DFT results

Zn4Mg2Se5Te (space group P3m1) by vdW-DF → atomic volume 26.9 A^3/atom
MgLaNi2As2 (space group P-3m1) by r2SCAN → lattice parameter along the a axis 4.125 angstrom, unit cell dimension c 7.053 angstrom, ρ 6.877 g/cm³, mean NN distance 2.566 angstrom
CuCaTeF (space group P4/nmm), +1.5% biaxial strain in the (001) plane by HSE06 → (001) out-of-plane strain -1.636 %
PdNbGe (space group I4/mmm) by HSE06 → theoretical band-gap energy 0.00 eV
alpha-SnS (space group Pnma) by LDA (remark: doubtful: it relaxed to a cell whose proportions differ from the given one's by over 8%) → atomic volume 22.9 A^3/atom [observed: volume = 24.19 Å³/atom (diffraction)]
Ca4H7F (space group P-43m) by PBEsol → directionally averaged hole effective mass (harmonic mean) 0.309 m_0, isotropic shear modulus μ (Hill approximation) 34.23 GPa, Hill-averaged Young's modulus 83.81 GPa, maximum zone-centre vibrational frequency of the computational cell 1065 cm⁻¹, enthalpy of mixing ΔH_mix from the Fm-3m end members CaF2 and CaH2 -0.821 meV/atom, Poisson's ratio from the Hill-averaged bulk and shear moduli 0.224
AlAsO4 (space group Fd-3m) by HSE06 → formation energy -1.80 eV atom⁻¹ [observed: AlAsO4 (P3121): formation enthalpy = -1431.1 kJ/mol (298.15 K)]
PbCs2F2At2 (space group I4/mmm), at 1.5 GPa by HISS → theoretical direct band gap 3.913 eV
Ti4RuBe3 (space group Im-3m) by r2SCAN → N(E) within ~0.4 eV of EF 0.436 states/eV per atom
CuAu2SbS4 (space group I-42m) by HSE06 → atomic volume 22.3 A^3/atom
LiAu2Si (space group Fm-3m) by PET-OMat-S (machine-learned potential) → incompressibility 90 GPa
PtHfSr (space group P4/nmm) by HSE12s → lowest optical phonon frequency at Γ (imaginary shown as negative) 64.12 cm⁻¹
AlNiSc2 (space group P4/mmm) by r2SCAN → N(E) within ~0.2 eV of EF 0.556 states/eV per atom, mean magnitude of the group velocity on the Fermi surface 3.974 10⁵ m/s
PtK2S2 (space group Immm) by r2SCAN → static dielectric constant κ 8.4
D022 Pd3Nb, -1.5% biaxial strain in the (110) plane by PET-OMat-S (machine-learned potential) → strain energy 7.452 meV/atom, avg. in-plane stress (+ = tension) -5.170 GPa
In2Te (space group C2/m), -4.5% biaxial strain in the (001) plane by r2SCAN → N(E) within ~0.2 eV of EF 0.270 states/eV per atom
Al4As3Bi (space group Amm2) by PET-OMAD-S (machine-learned potential) → isotropic shear modulus μ (Hill approximation) 29.45 GPa, Hill-averaged Young's modulus 75.67 GPa, Poisson's ratio from the Hill-averaged bulk and shear moduli 0.285, polycrystalline longitudinal elastic wave velocity vl 4.657 km/s, transverse acoustic velocity vT in polycrystalline form 2.555 km/s, Debye temperature derived from elastic moduli 290.3 K
PdPtFeTa (space group I-4m2) by LDA (VWN) → net spin moment 0.47 μB per atom
Mo2P3 (space group P-6m2), +1.5% biaxial strain in the (0001) plane by r2SCAN → lattice parameter along the a axis 3.361 angstrom, unit cell dimension c 8.137 angstrom, ρ 5.943 g/cm³, mean NN distance 2.332 angstrom, shortest Mo nearest-neighbour distance 2.414 angstrom, longest Mo–neighbour distance in the first coordination sphere 2.480 angstrom
LiKS (space group P6_3/mmc) by MN15-L → theoretical band-gap energy 2.96 eV
RuPt3Cu2Al6 (space group I4mm) by optB86b-vdW → N(E) within ~0.4 eV of EF 0.333 states/eV per atom
Al3Ag2Sc (space group P6/mmm) by r2SCAN → N(E) within ~0.2 eV of EF 0.268 states/eV per atom
TiTaW2 (space group Pmmm) by SevenNet-l3i5 (machine-learned potential) → formation energy -0.08 eV atom⁻¹
MgCa2AsSb (space group Cmc2_1) by r2SCAN → directionally averaged hole effective mass (harmonic mean) 0.705 m_0